lithium metagermanate (Li2GeO3) in Cc | DFT-PBEsol | cell volume per atom: 10.6 Å3/atom; vs observed: Li2GeO3 (Cmc21): volume 10.66 Å³/atom (diffraction)
hafnium molybdenum nitride HfMoN2 in P-6m2, ε_biax = -1.5% in the (10-10) plane | DFT (r2SCAN) | lattice constant c: 10.07 Å | density: 11.51 g/cm³ | mean nearest-neighbour distance: 2.178 Å | d_min(N–first shell): 2.125 Å | longest N–neighbour distance in the first coordination sphere: 2.356 Å | lattice strain perpendicular to the (10-10) planes: 1.872 %
MgGeS3 in C2/c | hybrid DFT (HSE06) (remark: doubtful: it includes the strain energy of another functional's geometry) | formation energy from the elements: -0.79 eV per atom
W-Mo-Ru-Ir compound WMoRu5Ir in Amm2 | hybrid DFT (HSE06) | calculated VBM–CBM gap: 0.00 eV
Tl2PbBr4 in C2/m | DD-r²SCANH | calculated lowest direct bandgap: 3.655 eV
RuNiAl2 in P4/mmm, +3% biaxial strain in the (100) plane | DFT (LDA) | calculated VBM–CBM gap: 0.00 eV
BaTeWO6 in P3 | WC (remark: doubtful) | hole effective mass mh* harmonically averaged over directions: 3.389 m₀
C2H12F6N6Ti in C2/m, at 8 GPa | HSE06+D3(BJ) | lowest zone-center optical phonon frequency (negative if imaginary): 66.02 cm^-1
ordered Mg0.5Zn0.5S in P3m1 | DFT (LDA) | formation energy from the elements: -1.19 eV per atom
Zr4AsSe5 in C2/m | r²SCAN+SOC (remark: doubtful: it includes the strain energy of another functional's geometry) | formation energy from the elements: -1.51 eV per atom
Ta4Ge3P in R-3m | PET-MAD-S 1.6 (machine-learned potential) | Voigt–Reuss–Hill shear modulus: 47.80 GPa | Young's modulus E in the Hill approximation: 129.3 GPa | C11: 219.1 GPa | C12: 100.8 GPa | C13: 132.0 GPa | C33: 157.8 GPa
β-stannous selenide, ε_biax = +3% in the (001) plane | AK13 | CBM effective mass: 0.27 m₀